compound; symmetry; case; theory; remark; result; observed
TiSiC₂; P4̄m2; -2.4% (110) biaxial strain; PBEsol on HSE06 bands+SOC; doubtful; "μh (300 K, directional average) 117.9 cm²/Vs; hole mobility perpendicular to the strained plane at 300 K 114.7 cm²/Vs"; -
zinc-blende lithium bromide; -; -; DFT (PBEsol); -; "ν_VRH 0.367; isotropic aggregate VP 3.151 km s⁻¹; S-wave velocity of the polycrystalline material 1.446 km s⁻¹; Debye temperature from elastic wave velocities 167.1 K"; "LiBr (Fm-3m): Poisson's ratio = 0.256 (298 K, isotropic value quoted from compiled elastic data), transverse speed of sound = 2.072 km/s (isotropic speed), Debye temperature = 340 K (from measurements near half the Debye temperature); LiBr (rock salt, Fm-3m): longitudinal speed of sound = 3.613 km/s (300 K, Hill average of single-crystal elastic constants, ultrasonic pulse)"